First-principles data

rVV10 run on Ta2Si in P-3m1, -3% biaxial strain in the (10-10) plane finished: density of states within about 0.2 eV of the Fermi energy = 0.414 states/eV per atom, mean magnitude of the group velocity on the Fermi surface = 4.958 10⁵ m/s, strain-induced change in total energy = 15.37 meV/atom, average of the two in-plane principal stresses (tension taken as positive) = -4.972 GPa
PET-MAD-S 1.6 (machine-learned potential) run on AgCu4Sn in F-43m finished: volume = 14.2 Å3/atom
r2SCAN run on rhombohedral Y2CS in No. 160, (11-20) in-plane biaxial strain of -0.75% finished: volume = 19.0 Å3/atom
PBEsol+D3 run on alpha-magnesium antimonide finished: volume = 25.1 Å3/atom [lab value: volume 26.18 Å³/atom (diffraction)]
PBEsol run on orthorhombic Sr3SSe2 in No. 71 finished: reciprocal of the direction-averaged inverse hole effective mass = 0.435 m_0, polycrystalline shear modulus in the Voigt-Reuss-Hill approximation = 31.02 GPa, modulus of elasticity (Hill average) = 76.61 GPa, ν_VRH = 0.235, vL (polycrystal) = 4.519 km/s
r2SCAN run on tetragonal magnesium silver tin sulfide (MgAg2SnS4) in No. 111 finished: effective mass of electrons = 0.20 m_0
HISS run on rhombohedral Ag6TeSe6 in No. 166 finished: volume = 24.1 Å3/atom
HISS run on tetragonal YAlO2S in No. 99, in the BiAlO2S lattice finished: lowest q = 0 optical phonon frequency ν_opt (minus sign if imaginary) = 192.6 cm-1